Simulation summary

crystal  symmetry  system  measured  method  remark  result
LiAg4F5  #87  -  -  SevenNet-0+D3(BJ) (machine-learned potential)  -  lowest optical phonon at the zone centre (negative if imaginary) -35.50 cm⁻¹
ordered Cd0.75Zn0.25Te  #25  -  -  PBEsol  -  bulk modulus 43 GPa
Sr2Ga3Ge  #25  at the lattice parameters of Sr2Al3Ge  -  r2SCAN  -  density of states within about 0.2 eV of the Fermi level 0.281 states/eV per atom; Drude plasma energy (mean over directions) 3.079 eV; resistivity times mean free path, ρλ (mean over directions) 32.28 10⁻¹⁶ Ω m²
CuAu-ordered copper gallium sulfide  #115  -  CuGaS2 (I-42d): volume 18.75 Å³/atom (diffraction)  rVV10  -  volume 19 Å³/atom
YRuIrSi2  #119  -  -  r2SCAN  -  resistivity times mean free path, ρλ (along c) 9.544 10⁻¹⁶ Ω m²
BaMn2P2O  #123  -  -  SevenNet-l3i5 (machine-learned potential)  -  bulk modulus 101 GPa
TiRuRhMg  F-43m  on the lattice of TiRuRhIn  -  r2SCAN  -  electron-phonon coupling constant λ 0.335; electrons' mean free path at 300 K 7.750 nm
InAl4AsSb4  #160  at the lattice parameters of InGa4AsSb4  -  PET-OMat-S (machine-learned potential)  without LO-TO splitting  highest zone-center phonon frequency 340 cm-1
Ag4Zn2InGa  #65  +0.75% [001] uniaxial strain  -  r2SCAN  -  lattice constant a 5.826 Å; lattice constant b 7.863 Å; lattice constant c 5.961 Å; density 9.082 g/cm³; mean distance to the nearest neighbour 2.854 Å; shortest distance from Zn to its first shell of neighbours 2.843 Å
CuGaSeTe  #24  biaxially strained by +2.4% in the (100) plane, cell otherwise fixed  CuGaSeTe (I-42d): band gap 1.4 eV (film, optical transmittance and reflectance)  HSE06  -  calculated band gap 1.0 eV
2H-tungsten diselenide  -  +2.4% shear, axes [11-20] and [1-100]  -  GFN1-xTB (tight binding)  -  energy relative to the unstrained cell 2.687 meV/atom; shear stress 1.900 GPa
Bi2GaO4F  #12  -  -  r2SCAN  -  lowest optical phonon at the zone centre (negative if imaginary) 37.83 cm⁻¹; mean electronic relative permittivity 5.418; long-wavelength refractive index (mean over directions) 2.328
Sr4AgAu3Bi4  #8  -  -  r2SCAN  -  density 8.703 g/cm³; mean distance to the nearest neighbour 3.030 Å; lattice constant a 19.48 Å; lattice constant b 4.866 Å; lattice constant c 8.412 Å; β of the conventional cell 115.6 °
BaCaAsBr  #166  -  -  PBEsol  -  formation energy -1.6 eV/atom
MgZn2In2Se6  #1  -1% (100) biaxial strain  -  revPBE0  -  calculated band gap 2.7 eV
Sr5MgN2Sb2  #139  -  -  PBEsol  -  volume 25 Å³/atom
RhAl2In  #119  -  -  LDA  -  density of states within about 0.2 eV of the Fermi level 0.570 states/eV per atom; mean Fermi velocity 4.053 10⁵ m/s
YPd2AlGa2  P-3m1  on the lattice of YPd2ZnGa2  -  optB88-vdW  -  density of states within about 0.2 eV of the Fermi level 0.465 states/eV per atom
BTeF  P3m1  -  -  rev-vdW-DF2  -  calculated smallest direct gap 2.563 eV
HfTi2SiC4  #156  biaxially strained by +1.6% in the (0001) plane, cell otherwise fixed  -  r2SCAN+D3(BJ)-ATM  -  calculated band gap 1.0 eV
Cu2Al2SeSTe2  C2  -  -  HISS  -  mean electron effective mass 0.25 m_e
ilmenite CdSnO3  R-3  -1.5% uniaxial strain along [11-20]  unstrained CdSnO3 (ilmenite, R-3): band gap 3.07 eV  HSE06  -  calculated band gap 2.9 eV
TiIrCoAl  #216  -  -  r2SCAN-L  -  formation energy -0.9 eV/atom
Ga2AlBP4  #160  -2.25% (11-20) biaxial strain  -  GFN1-xTB (tight binding)  -  energy relative to the unstrained cell 10.08 meV/atom; mean in-plane stress, positive in tension -3.729 GPa
MnVCo6Si4  #12  -  -  PBEsol  -  mean distance from the Si site to its 14 nearest neighbours 2.568 Å
MnGaAl  #131  -  -  r2SCAN  doubtful  elastic constant C44 64.67 GPa; Poisson's ratio (Hill average) 0.224; longitudinal speed of sound in a polycrystal 5.918 km/s; transverse speed of sound in a polycrystal 3.530 km/s; elastic Debye temperature 459.5 K
Al4NP2As  #8  at the lattice parameters of Ga4NP2As  -  GFN1-xTB (tight binding)  without LO-TO splitting  highest zone-center phonon frequency 421 cm-1
zinc-blende tin carbide  -  -  -  AFQMC  -  cohesive energy 4.809 eV/atom
Zr2Mo2C3Si  Imm2  -  -  PET-MAD-S 1.6 (machine-learned potential)  -  volume 13 Å³/atom
Y2CoRu3P4  C222  -  -  HSE06  -  volume 15 Å³/atom
ordered SrGa0.5Al3.5  #115  -  -  r2SCAN  -  calculated band gap 0.0 eV
Ti2WPd  P4/mmm  -  -  r2SCAN  -  density 10.21 g/cm³; mean distance to the nearest neighbour 2.716 Å; lattice constant a 3.167 Å; lattice constant c 6.263 Å; mean distance from the W site to its 8 nearest neighbours 2.700 Å